Calculated properties

compound	symmetry	theory	result	observed
AlIn₃PAs₃	Amm2	PBEsol	ρ_calc 4.991 g/cc; avg. NN distance rNN 2.505 Å; a-axis length 4.197 Å; lattice constant b 8.391 Å; lattice constant c 11.85 Å; average bond length from In to its 4 closest atoms 2.597 Å	-
W₃MoS₄Te₂Se₂	Pm	r²SCAN+D3(BJ)	ρ_calc 8.042 g/cc; avg. NN distance rNN 2.479 Å; a-axis length 5.678 Å; lattice constant b 3.287 Å; lattice constant c 13.15 Å; β angle of the conventional unit cell 90.54 deg	-
Rb2Cd8AsP5	P2/m	PBE	ρ_calc 5.111 g/cc; avg. NN distance rNN 2.742 Å; a-axis length 7.675 Å; lattice constant b 4.431 Å; lattice constant c 12.68 Å; β angle of the conventional unit cell 101.6 deg	-
Sc4Zr2TiO12	R-3	PBE	ρ_calc 4.480 g/cc; avg. NN distance rNN 2.058 Å; a-axis length 5.356 Å; lattice constant c 26.95 Å; average bond length from Ti to its 6 closest atoms 2.002 Å; average bond length from Zr to its 6 closest atoms 2.114 Å	-
Cd₃ZnTe₃Se	Amm2	r2SCAN	ρ_calc 5.626 g/cc; avg. NN distance rNN 2.660 Å; a-axis length 4.477 Å; lattice constant b 8.975 Å; lattice constant c 12.70 Å; average bond length from Te to its 4 closest atoms 2.772 Å	-
InGaAl₃As₅	Cm	PBEsol	ρ_calc 4.460 g/cc; avg. NN distance rNN 2.470 Å; a-axis length 21.14 Å; lattice constant b 4.071 Å; lattice constant c 5.756 Å; β angle of the conventional unit cell 105.8 deg	-
Mg₂ZnCd₃O₆	Cm	r2SCAN	ρ_calc 5.437 g/cc; avg. NN distance rNN 2.034 Å; a-axis length 17.90 Å; lattice constant b 3.367 Å; lattice constant c 5.870 Å; β angle of the conventional unit cell 109.1 deg	-
TiNbCN	I4̄m2	PBEsol	ρ_calc 6.762 g/cc; avg. NN distance rNN 2.137 Å; a-axis length 4.340 Å; lattice constant c 8.698 Å; average bond length from N to its 6 closest atoms 2.188 Å; average bond length from C to its 6 closest atoms 2.156 Å	-
Mg5Cd	P-62m	PBEsol	ρ_calc 2.997 g/cc; avg. NN distance rNN 3.098 Å; a-axis length 5.426 Å; lattice constant c 5.084 Å; average bond length from Cd to its 12 closest atoms 3.117 Å; average bond length from Mg to its 12 closest atoms 3.128 Å	-
Na4Mg4Sb3P	Cm	r2SCAN	ρ_calc 2.668 g/cc; avg. NN distance rNN 2.804 Å; a-axis length 21.07 Å; lattice constant b 4.642 Å; lattice constant c 8.037 Å; β angle of the conventional unit cell 112.0 deg	-
Sr₂CdSi₂O₇	P4̄2₁m	r2SCAN	ρ_calc 4.235 g/cc; avg. NN distance rNN 1.823 Å; a-axis length 8.293 Å; lattice constant c 5.197 Å; average bond length from Cd to its 4 closest atoms 2.152 Å	-
Hg₃SI	Pm3̄m	PBE	ρ_calc 8.008 g/cc; avg. NN distance rNN 2.925 Å; a-axis length 5.403 Å; average bond length from Hg to its 2 closest atoms 2.702 Å	-
ScInGa₂N₄	Imma	PBEsol	ρ_calc 6.921 g/cc; avg. NN distance rNN 2.157 Å; a-axis length 6.195 Å; lattice constant b 6.272 Å; lattice constant c 8.774 Å; average bond length from Ga to its 6 closest atoms 2.149 Å	-
Ag₈SO₃	F4̄3m	PBEsol	ρ_calc 6.795 g/cc; avg. NN distance rNN 2.071 Å; a-axis length 9.732 Å; average bond length from O to its 4 closest atoms 2.072 Å; average bond length from S to its 4 closest atoms 2.214 Å	-
Ba₂SrSn₃O₉	P3̄m1	PBE	ρ_calc 6.686 g/cc; avg. NN distance rNN 2.241 Å; a-axis length 5.869 Å; lattice constant c 7.181 Å; average bond length from Ba to its 12 closest atoms 2.943 Å; average bond length from Sr to its 12 closest atoms 2.915 Å	-
Ti₂TaVGe₂Si₆	C2	PBEsol	ρ_calc 6.346 g/cc; avg. NN distance rNN 2.522 Å; a-axis length 8.553 Å; lattice constant b 8.232 Å; lattice constant c 4.767 Å; β angle of the conventional unit cell 90.06 deg	-
CoAu	P4/mmm	PBE	ρ_calc 14.57 g/cc; avg. NN distance rNN 2.732 Å; average bond length from Au to its 12 closest atoms 2.743 Å; average bond length from Co to its 12 closest atoms 2.743 Å	-
Mg₄SiGe₃N₈	P1	LDA	ρ_calc 4.208 g/cc; avg. NN distance rNN 1.865 Å; a-axis length 5.089 Å; lattice constant b 5.405 Å; lattice constant c 6.531 Å; average bond length from Ge to its 4 closest atoms 1.852 Å	-
Zn₃As₂P₄	P4̄3m	r2SCAN	ρ_calc 4.268 g/cc; avg. NN distance rNN 2.457 Å; a-axis length 5.676 Å; average bond length from Zn to its 4 closest atoms 2.458 Å	-
AlIn₅P₆	P31m	PBE	ρ_calc 4.292 g/cc; avg. NN distance rNN 2.494 Å; a-axis length 7.185 Å; lattice constant c 6.810 Å; average bond length from In to its 4 closest atoms 2.576 Å; average bond length from Al to its 4 closest atoms 2.398 Å	-
Sn₅Si₃Ge₂	R3m	PBEsol	ρ_calc 4.957 g/cc; avg. NN distance rNN 2.559 Å; a-axis length 4.241 Å; lattice constant c 53.10 Å; average bond length from Ge to its 4 closest atoms 2.537 Å; average bond length from Si to its 4 closest atoms 2.550 Å	-
LiZn	Cmmm	PBE	ρ_calc 4.078 g/cc; avg. NN distance rNN 2.637 Å; a-axis length 4.400 Å; lattice constant b 9.214 Å; lattice constant c 4.358 Å; average bond length from Li to its 12 closest atoms 2.811 Å	-
cesium hexafluorotitanate (Cs₂TiF₆)	P3̄m1	PBEsol	ρ_calc 4.338 g/cc; avg. NN distance rNN 2.153 Å; a-axis length 6.150 Å; lattice constant c 4.997 Å; average bond length from Cs to its 12 closest atoms 3.157 Å	density 4.1 g/cm³, a = 6.213, c = 5.004 Å (295 K, X-ray diffraction)
Li₄Ag₄S₃O	Imm2	PBE	ρ_calc 3.868 g/cc; avg. NN distance rNN 2.205 Å; a-axis length 4.505 Å; lattice constant b 10.29 Å; lattice constant c 10.58 Å; average bond length from O to its 6 closest atoms 2.141 Å	-